Q: What does r2SCAN+rVV10 give for AlSbBr$_{6}$ [Cm]?
A: The net moment is 0.00 μB/atom.

Task: estimate the r2SCAN+rVV10 result for Cu$_{3}$O$_{2}$(ClO$_{4}$)$_{2}$ [R$\bar{3}$m] (remark: the magnetic order is undecided).
Answer: net moment 0.20 μB/atom

Q: What does r2SCAN+rVV10 give for Sr$_{2}$RhH$_{5}$ [P4/nmm]?
A: The net moment is 0.00 μB/atom.

Q: What does HSEsol give for Rb$_{2}$KAs$_{7}$ [R3]?
A: The calculated band gap is 2.13 eV.

Q: What does r2SCAN+U give for CrVW$_{2}$O$_{8}$ [Cmmm]?
A: The net moment is 0.58 μB/atom.

Task: estimate the PBE linear response, mean field result for Mn$_{2}$Ni$_{5}$Pd [I4/mmm] (transition: Curie).
Answer: mean-field Curie temperature by linear response 880 K

Task: estimate the r2SCAN meta-GGA result for KCd$_{3}$InO$_{5}$ [P2/m].
Answer: bulk modulus 121 GPa

Task: estimate the HSEsol result for BiMg$_{2}$O$_{2}$(PO$_{4}$) [Cmcm].
Answer: volume 12.1 Å³/atom
Measurements on BiMg2O2(PO4) (Pnma) find a volume of 12.25 Å³/atom (diffraction).

Task: estimate the r2SCAN+rVV10 result for vacancy-ordered double perovskite Rb2TiCl6 [Fm-3m].
Answer: net moment 0.00 μB/atom

Task: estimate the r2SCAN+rVV10 result for LuHO [Pnma].
Answer: net moment 0.00 μB/atom

Q: What does r2SCAN+D4 give for SiH$_{4}$ [P2$_{1}$/c]?
A: The net moment is 0.00 μB/atom.

Task: estimate the r2SCAN+U result for Cr$_{2}$Nb$_{4}$O$_{13}$ [C2/m].
Answer: density 4.55 g/cm³ and energy above competing phases 39 meV/atom

Q: What does r2SCAN+rVV10 give for Zr$_{2}$Te$_{3}$Br [P2$_{1}$/m]?
A: The energy of formation is -1.15 eV/atom.

Q: What does HSE06 hybrid DFT give for Ba2La6O11 [R-3m]?
A: The calculated least direct gap is 4.08 eV.

Task: estimate the HSEsol result for Cd$_{2}$GeSe$_{4}$ [Pmn2$_{1}$].
Answer: calculated least direct gap 2.19 eV, density 5.36 g/cm³ and energy above competing phases 8 meV/atom

Task: estimate the r2SCAN meta-GGA result for ZnSi$_{4}$C$_{3}$N$_{2}$ [Cmc2$_{1}$].
Answer: calculated band gap 3.11 eV

Q: What does HSE06 hybrid DFT give for Ba$_{2}$Zn$_{2}$TiN$_{4}$ [P4$_{2}$/mcm]?
A: The calculated band gap is 2.13 eV.

Q: What does r2SCAN meta-GGA give for BaMnP$_{2}$ [Amm2]?
A: The largest atomic moment is 3.78 μB, the magnetisation is 0.00 T and the lead of parallel spins over the best other order is -501 meV per magnetic atom.

Task: estimate the DFT-LDA result for Ru$_{7}$B$_{3}$ [P6$_{3}$mc] (compare: mixture).
Answer: volume in LDA 10.99 Å³ per atom and formation energy in LDA -0.125 eV per atom
In the lab, Ru7B3 (P63mc) shows a volume of 11.37 Å³/atom (diffraction).

Task: estimate the DFT (PBE) result for MgTaRh$_{2}$ [Fm$\bar{3}$m].
Answer: volume 15.6 Å³/atom

Task: estimate the DFT (PBE) result for NpOsPd [P3m1].
Answer: net moment 1.25 μB/atom

Q: What does r2SCAN+U give for Li$_{2}$MgSiO$_{4}$ [I$\bar{4}$2m]?
A: The calculated least direct gap is 5.98 eV.

Task: estimate the r2SCAN+rVV10 result for HgAl$_{2}$Te$_{4}$ [C2/m].
Answer: net moment 0.00 μB/atom

Task: estimate the r2SCAN meta-GGA result for KGd$_{4}$O$_{2}$N$_{3}$ [R$\bar{3}$m].
Answer: volume 15.9 Å³/atom